Computed values

MS2 gives full-Heusler TaFe2Al (biaxial ε∥ = +0.8%, (110) plane) a cell volume per atom of 12.8 A^3/atom.
PBEsol gives Sr2AlSbO6 (space group #87) (remark: without LO-TO splitting) a highest phonon wavenumber at q = 0 (without LO–TO splitting) of 786 cm⁻¹.
r2SCAN+SOC gives Pd3AgCu2 (space group #123) a cell volume per atom of 14.2 A^3/atom.
r²SCAN predicts that ordered Sn0.25Si0.75 (space group #164) has an a-axis lattice constant of 4.026 Å, a cell length c of 13.38 Å, a crystallographic density Dx of 3.591 g/cc, an average distance from each atom to its closest neighbor of 2.420 Å, a shortest Sn–neighbor distance in the first coordination shell of 2.527 Å and a largest Sn–ligand distance in the first coordination shell of 2.609 Å.
WC predicts that Rb4I3BrF4 (space group #38) has a cell volume per atom of 27.9 A^3/atom.
HSE06 gives ZnIn4Sb4S (space group #160) a calculated band gap of 0.29 eV.
LDA gives ZnTe (zinc telluride) (remark: doubtful) an average high-frequency dielectric constant of 9.158 and a static refractive index n(0) averaged over directions of 3.026. In experiments on it, the electronic permittivity is 7.28 (300 K) and the refractive index is 2.99 (cubic, at 633 nm).
HSE06 predicts that ScInW2N6 (space group #6) (-3% (100) biaxial strain, out-of-plane dimension fixed) (remark: without LO-TO splitting) has a highest phonon wavenumber at q = 0 (without LO–TO splitting) of 1042 cm⁻¹.
LDA predicts that Ti2Pt2AlSb (space group #122) has an E_form of -0.86 eV atom⁻¹.
PET-OMat-S (machine-learned potential) predicts that Sn13C (space group #119) (remark: without LO-TO splitting) has a highest phonon wavenumber at q = 0 (without LO–TO splitting) of 307 cm⁻¹.
HLE17 gives Ag2CdO4 (space group I41/a) a CBM effective mass of 2.10 mₑ.
r²SCAN predicts that Cu2In2Sn (space group #164) has a ρ0 × λ (∥ c) of 9.201 10⁻¹⁶ Ω m².
PBEsol predicts that HfZrMoPd (space group #99) has an E_form of -0.43 eV atom⁻¹.
HSE06 predicts that Ba6S5Te (space group #12) (strained +2.25% in shear between [001] and [010]) has a calculated band gap of 2.80 eV.
GAM predicts that ordered Sc0.5Al0.5N (space group #166) (at 10 GPa) has a cell volume per atom of 9.6 A^3/atom.
HSE06 gives BaMgAl (space group I4/mmm) a cell volume per atom of 32.1 A^3/atom.
PBEsol predicts that ZnPbF6 (space group #148) (remark: doubtful) has an average high-frequency dielectric constant of 4.054 and a static refractive index n(0) averaged over directions of 2.014.
r2SCAN+SOC predicts that δ-yttrium dihydride (space group #225) has an E_form of -0.81 eV atom⁻¹. Measurements on it find a formation enthalpy of -54 kcal/mol (298.15 K).
QSGW gives α-SnS (space group Pnma) (+3% biaxial strain in the (001) plane) a calculated Eg^dir of 1.966 eV. As measured, unstrained SnS (alpha-SnS, orthorhombic Pnma) has a smallest direct gap of 1.3 eV (single crystal, 300 K, spectroscopic ellipsometry).
r2SCAN+D3(BJ) predicts that Bi3SbSe2Te4 (space group #160) has a cell volume per atom of 32.2 A^3/atom.
SCAN gives Ru3ZnGa2 (space group P4/mmm) a mean density of states in a window of roughly ±0.2 eV centred on EF of 1.023 states/eV per atom.
PBEsol predicts that Cs2AuAs (space group #63) (at 4 GPa) has a calculated Eg^dir of 0.617 eV.
PBEsol gives Li2CaCl2Br2 (space group #65) a bulk modulus B0 of 22 GPa.
r²SCAN predicts that ordered Si0.5Sn0.5 (space group #156) has a cell volume per atom of 27.2 A^3/atom.